Compound & Space group & Case & Functional & Remark & Volume [Å³ per atom] & observed \\
\hline
VBr2 & C2/m & - & rev-vdW-DF2 & open d shells are described poorly without a U & 24.9 & - \\
AlB2-type ScB2 & P6/mmm & - & rev-vdW-DF2 & - & 9.9 & volume = 10.08 Å³/atom (diffraction) \\
FeB-type HfSi & - & - & rev-vdW-DF2 & - & 17.0 & volume = 16.97 Å³/atom (diffraction) \\
cubic Nb$_2$F$_5$ & Im-3m & - & rev-vdW-DF2 & has imaginary modes; open d shells are described poorly without a U & 13.3 & volume = 13.08 Å³/atom (diffraction) \\
cubic AlRu & Pm-3m & CsCl type structure & r2SCAN & - & 13.3 & volume = 13.39 Å³/atom (diffraction) \\
AlN & - & - & rev-vdW-DF2 & - & 10.6 & volume = 10.43 Å³/atom (diffraction) \\
hexagonal Co$_3$Si & P6$_3$/mmc & - & rev-vdW-DF2 & - & 10.3 & - \\
MnP-type WP & Pnma & - & rev-vdW-DF2 & - & 14.6 & volume = 14.39 Å³/atom (diffraction) \\
RuB & P-6m2 & - & rev-vdW-DF2 & - & 10.1 & - \\
rhombohedral Zn$_7$Ta$_6$ & R-3m & - & rev-vdW-DF2 & - & 15.4 & - \\
C40 NbSi$_2$ & P6$_4$22 & - & rev-vdW-DF2 & - & 14.7 & volume = 14.60 Å³/atom (diffraction) \\
orthorhombic V$_4$P$_3$ & Cmcm & - & rev-vdW-DF2 & - & 13.1 & - \\
monoclinic CuP$_2$ & P2$_1$/c & - & rev-vdW-DF2 & - & 16.2 & volume = 16.14 Å³/atom (diffraction) \\
cubic ScB$_{12}$ & - & - & rev-vdW-DF2 & - & 7.8 & volume = 7.80 Å³/atom (diffraction) \\
monoclinic IrP$_2$ & P2$_1$/c & - & rev-vdW-DF2 & - & 15.4 & - \\
PtF4 & Fdd2 & - & rev-vdW-DF2 & has imaginary modes & 12.9 & volume = 12.71 Å³/atom (293 K, diffraction) \\
C54 Al$_2$Ru & - & - & rev-vdW-DF2 & - & 13.9 & - \\
hexagonal Al$_{23}$V$_4$ & P6$_3$/mmc & - & rev-vdW-DF2 & - & 16.0 & - \\
monoclinic Pt$_5$P$_2$ & C2/c & - & rev-vdW-DF2 & - & 15.6 & - \\
orthorhombic PdF$_4$ & Fdd2 & - & rev-vdW-DF2 & - & 12.7 & volume = 12.57 Å³/atom (diffraction) \\
Ti7Br16 & Pnnm & - & rev-vdW-DF2 & has imaginary modes; open d shells are described poorly without a U & 24.8 & volume = 25.48 Å³/atom (diffraction) \\
tetragonal Zr$_2$Si & I4/mcm & - & rev-vdW-DF2 & - & 19.2 & volume = 19.39 Å³/atom (diffraction) \\
ZrI2 & Pmn21 & - & rev-vdW-DF2 & - & 32.2 & volume = 31.73 Å³/atom (diffraction) \\
B20 CoSi & P2$_1$3 & - & rev-vdW-DF2 & - & 10.8 & - \\